DFT results

ZrAuSn in P6₃mc
functional: PET-OMAD-S (machine-learned potential)
remark: without LO-TO splitting
highest-frequency Γ mode without LO–TO splitting: 184 cm^-1

PuS in P6₃/mmc, starting from the NiAs-type structure
functional: SOGGA
density of electronic states g(E) within roughly 0.2 eV on either side of the Fermi level: 2.752 states/eV per atom
average electron speed at the Fermi level: 0.877 10⁵ m/s
spin polarization around the Fermi energy: 87.46 %
largest single-site spin moment (m_max): 5.342 μ_B
E − E(Pm3̄m): -24.66 meV atom⁻¹

C15 PuNi₂
functional: DFT-HSE06
remark: doubtful: the average over energy may be far from the value at the Fermi level itself, and can even change the other way
density of electronic states g(E) within roughly 0.2 eV on either side of the Fermi level: 0.660 states/eV per atom

TiVB₆ in Cm
functional: DFT-HSE06
volume: 7.9 Å³/atom

Ti₄AlPbC₂ in P6̄m2
functional: PET-OMat-S (machine-learned potential)
volume: 14.9 Å³/atom

BaIrPtO6 in P312, +1% biaxial strain in the (0001) plane, other dimensions held
functional: DFT-PBEsol
density of electronic states g(E) within roughly 0.2 eV on either side of the Fermi level: 0.718 states/eV per atom
spin polarization around the Fermi energy: 9.18 %
largest single-site spin moment (m_max): 0.684 μ_B

MgSnF6 in R-3
functional: DFT-PBEsol
volume: 13.8 Å³/atom

ordered Hf₀.₅Zr₀.₅B in P4/mmm
functional: PET-MAD-S 1.6 (machine-learned potential)
volume: 14.4 Å³/atom

AgCuSnTe₃ in P2₁/m
functional: HLE17
density of electronic states g(E) within roughly 0.4 eV on either side of the Fermi level: 0.493 states/eV per atom

MoMnGaC in P-3m1
functional: rMGGAC
magnetic moment per atom: 0.64 μ_B/atom

C18H8N4Te2 in C2/m
functional: DFT (LDA)
density of electronic states g(E) within roughly 0.4 eV on either side of the Fermi level: 0.168 states/eV per atom

CaLaAuGa in F4̄3m
functional: DFT-PBEsol
volume: 24.6 Å³/atom

Bi₂VAlO₆ in P4/mmm
functional: WC
density of electronic states g(E) within roughly 0.2 eV on either side of the Fermi level: 0.311 states/eV per atom
spin polarization around the Fermi energy: 66.46 %
largest single-site spin moment (m_max): 1.436 μ_B

Fe₂Pd₉Cu in P4/mmm
functional: DFT-r2SCAN
theoretical band gap: 0.00 eV

tolbachite (CuCl₂)
functional: rev-vdW-DF2
magnetic moment per atom: 0.31 μ_B/atom

TaW₃Se₈ in Pmm2, +0.8% equibiaxial strain in (010)
functional: GFN1-xTB (tight binding)
density of electronic states g(E) within roughly 0.4 eV on either side of the Fermi level: 0.437 states/eV per atom

Al₄SiC₄ in P6₃mc
functional: DFT-HSE06
theoretical smallest direct gap: 2.711 eV
lab value: smallest direct gap = 3.2 eV (hexagonal wurtzite-type Al4SiC4, phase modulated spectroscopic ellipsometry)

Y₅SiSe₄ in I4/m
functional: DFT (LDA)
E_form: -1.77 eV atom⁻¹

C₁₅H₁₅N₃O₂ in P1̄, 4 GPa
functional: vdW-DF2
effective mass of electrons: 2.22 mₑ

Ba₄PBiSe in I4mm
functional: DFT-r2SCAN
effective mass of electrons: 0.16 mₑ

B₅AlN₄Sb₂ in R3
functional: SCAN
remark: doubtful: it includes the strain energy of another functional's geometry
E_form: -0.08 eV atom⁻¹

K₃OsS₄ in I4/mmm, at the lattice parameters of Rb₃OsS₄
functional: DFT-HSE06
magnetic moment per atom: 0.13 μ_B/atom

ordered Sn₀.₅Ge₂.₅C in Pmm2
functional: DFT-PBEsol
density of electronic states g(E) within roughly 0.2 eV on either side of the Fermi level: 0.054 states/eV per atom

NbPd₂ in Immm
functional: DFT-r2SCAN
longest Pd bond length in the first coordination shell: 2.832 Å

FeRh4ZnIn2 in P4/mmm
functional: MACE-MPA-0 (machine-learned potential)
remark: without LO-TO splitting
highest-frequency Γ mode without LO–TO splitting: 218 cm^-1

K2CdGeSe3S in Cmm2
functional: PET-OMat-S (machine-learned potential)
volume: 28.3 Å³/atom

Ba₂CaNbS₆ in C2/m
functional: DFT-r2SCAN
volume: 25.9 Å³/atom

TlNbO₄ in P2/c
functional: revTPSS
remark: doubtful
hole effective mass (harmonic mean over directions): 1.241 mₑ

NiCrSb₂ in P6₃/mmc, at the lattice parameters of NiWSb₂
functional: DFT-HSE06
density of electronic states g(E) within roughly 0.2 eV on either side of the Fermi level: 0.414 states/eV per atom
spin polarization around the Fermi energy: -15.46 %
largest single-site spin moment (m_max): 3.793 μ_B

LaMnSiN in P4/nmm, uniaxially strained by -2.4% along [001]
functional: DFT-HSE06
density of electronic states g(E) within roughly 0.2 eV on either side of the Fermi level: 0.257 states/eV per atom
spin polarization around the Fermi energy: 11.70 %
largest single-site spin moment (m_max): 3.065 μ_B

C₁₃H₁₀N₄O₅ in C2, +1.5% equibiaxial strain in (010)
functional: r2SCAN+D3(BJ)
effective mass of electrons: 4.03 mₑ

Ti₆C₃S₂ in C2/m
functional: MS-PBEl
theoretical band gap: 0.00 eV